InGa2As2Sb (Imm2) was studied in PET-OMat-S (machine-learned potential), where its θD^el equals 253.6 K. Zr2N2O (P21/m) (+3% isotropic strain within the (001) plane) was studied in PBE0@PBE, where its calculated smallest valence-to-conduction band gap at the same k-point equals 3.341 eV. As measured, Ga0.5In0.5P (alloy, F-43m) has a band gap of 1.9 eV (298 K, direct, random alloy (disordered Ga/In)). CuAu-ordered InGaP2 (P-4m2) was studied in PBE0, where its calculated electronic band gap equals 2.7 eV. Within DFT-PBEsol, SrLaInO4 (I4mm) is found to have a calculated electronic band gap of 2.8 eV. Ag2CuSb (P3m1) (2.5 GPa) was studied in DFT-PBEsol, where its V/N equals 18 Å^3/atom. SnSi3C4 (P-43m) ([111] axis strained by +1.6%, remaining dimensions unchanged) was studied in GW (G0W0@PBE), where its calculated electronic band gap equals 2.3 eV. calcite LuBO3 (R-3c) (-1% biaxial strain in the (0001) plane) was studied in HSE06@PBE, where its calculated electronic band gap equals 7.0 eV. Measurements on Mg0.25Zn0.75O (alloy, wurtzite, P63mc) find a band gap of 3.8 eV (film, 300 K, optical absorption). MgZn3O4 (P3m1) was studied in PBE+D4, where its calculated electronic band gap equals 1.1 eV. AgCuS (Pnma) was studied in WC, where its directionally averaged hole effective mass (harmonic mean) equals 0.528 m_e. Within DFT (r2SCAN), Ba2YCu3O8 (P4/mmm) (+0.75% isotropic strain within the (100) plane) is found to have a N(E) within ~0.4 eV of EF of 0.462 states/eV per atom, a ΔE vs. the undeformed cell of 0.677 meV per atom and an average in-plane normal stress (+ tensile, − compressive) of 1.405 GPa. Within r²SCAN+D3(BJ), demicheleite-(I) (BiSI) (Pnma) is found to have a conduction-band effective mass of 0.36 m_e. Within DFT-PBEsol, GaSb (P4/mmm) is found to have a N(E) within ~0.2 eV of EF of 0.467 states/eV per atom. ZrSi3O8 (Fmm2) ([001] axis strained uniaxially by -2%) was studied in HSE06@PBE, where its calculated electronic band gap equals 6.6 eV. tyrrellite (CuCo2Se4) was studied in DFT-PBE, where its crystallographic density Dx equals 6.550 g/cc, its mean NN distance equals 2.386 Å, its lattice parameter a equals 10.03 Å and its mean distance between the selenium site and the 4 closest atoms equals 2.388 Å. When unstrained Zn2SnO4 (Fd-3m) is measured, the electron mass is 0.23 m_e. Within DFT-PBE, Zn2SnO4 (Pbam) (+1% isotropic strain within the (001) plane) is found to have a conduction-band effective mass of 0.15 m_e. Experimentally, unstrained Ca3WO6 (P21/c) has a volume of 12.91 Å³/atom (diffraction). Ca3WO6 (P21/c) (+1.6% isotropic strain within the (001) plane) was studied in SevenNet-l3i5 (machine-learned potential), where its V/N equals 14 Å^3/atom. In experiments on unstrained MgSiO3 (Pbca), the volume is 10.42 Å³/atom (diffraction). Within rigid-ion Morse (force field), high-temperature clinoenstatite (MgSiO3) (+1.5% isotropic strain within the (001) plane) is found to have a V/N of 11 Å^3/atom. Pb2Sn2SeSTe2 (Pm) was studied in DFT-PBE (remark: doubtful: the gap is so narrow that the bands may be inverted), where its directionally averaged hole effective mass (harmonic mean) equals 0.105 m_e. Within r²SCAN+D3(BJ), CaFCl (P4/nmm) (in the SrFCl lattice) (remark: without LO-TO splitting) is found to have a highest phonon wavenumber at q = 0 (without LO–TO splitting) of 307 cm^-1. TiWS2Te2 (P3m1) was studied in DFT-PBEsol, where its N(E) within ~0.2 eV of EF equals 0.430 states/eV per atom. Sc2GaAlO6 (Cm) was studied in DFT-PBEsol, where its E_form equals -3.1 eV/atom. Within DFT-PBE, Ti12BCSi4 (P-62m) (+1.6% isotropic strain within the (0001) plane) is found to have an ε⊥ (normal to the (0001) plane) of -1.208 %. TiWSi4 (Amm2) was studied in PET-MAD-S 1.6 (machine-learned potential), where its incompressibility equals 159 GPa. RuNi6Al (P4/mmm) was studied in SevenNet-0 (machine-learned potential), where its G_Hill equals 72.92 GPa, its VRH-averaged elastic modulus E equals 196.8 GPa, its C11 equals 332.8 GPa, its C12 equals 129.8 GPa, its C13 equals 190.6 GPa and its C33 equals 278.2 GPa. CrNiAs2Se6 (C2) was studied in DFT-PBE, where its calculated electronic band gap equals 0.0 eV. Ta3SnS6 (P63/mcm) (-1% isotropic strain within the (0001) plane) was studied in DFT-PBE, where its lattice parameter a equals 5.748 Å, its cell parameter along the c axis equals 14.78 Å, its crystallographic density Dx equals 6.706 g/cc, its mean NN distance equals 2.515 Å, its shortest Ta–neighbor distance in the first coordination shell equals 2.474 Å and its longest Ta bond length in the first coordination shell equals 2.490 Å. SrCoCO2 (P4/mmm) was studied in DFT (r2SCAN), where its N(E) within ~0.2 eV of EF equals 0.470 states/eV per atom, its near-EF spin polarization equals -30.16 % and its largest atomic spin magnetic moment equals 1.121 μB. CdSnO2 (P4/nmm) (4.5 GPa) was studied in DFT (r2SCAN), where its lattice parameter a equals 4.041 Å, its cell parameter along the c axis equals 9.102 Å, its crystallographic density Dx equals 5.879 g/cc, its mean NN distance equals 2.213 Å, its shortest Sn–neighbor distance in the first coordination shell equals 2.262 Å and its longest Sn bond length in the first coordination shell equals 2.262 Å. Hf2GeSiO8 (C2/m) was studied in HSEsol, where its calculated electronic band gap equals 3.2 eV. When BN (F-43m) is measured, the volume is 5.91 Å³/atom (diffraction). Within GFN1-xTB (tight binding), BN (Fmm2) is found to have a V/N of 9 Å^3/atom. Within DFT (LDA), Ge2Y2Te5 (P-3m1) (remark: doubtful: it includes the strain energy of another functional's geometry) is found to have an E_form of -0.8 eV/atom. TiRuTe (F-43m) (+3% isotropic strain within the (111) plane) was studied in PET-OMAD-S (machine-learned potential), where its ΔE vs. the undeformed cell equals 16.29 meV per atom and its average in-plane normal stress (+ tensile, − compressive) equals 5.254 GPa.